HSEsol run on sodium bromate (P213) finished: calculated minimum direct energy gap = 6.49 eV
revPBE+D3 run on Ga3SmK3B12S12I (P6322) finished: cell parameter a = 12.712 Å, c = 9.262 Å; vs experiment: a = 12.921, c = 9.318 Å (293 K, diffraction)
PBE run on orthorhombic lithium tetrahydridoborate finished: cell parameter a = 7.289 Å, cell length b = 4.390 Å, c = 6.626 Å
SCAN run on CrSc3O6 (R-3) finished: cell parameter a = 8.754 Å, c = 10.199 Å; vs experiment: a = 8.82, c = 10.22 Å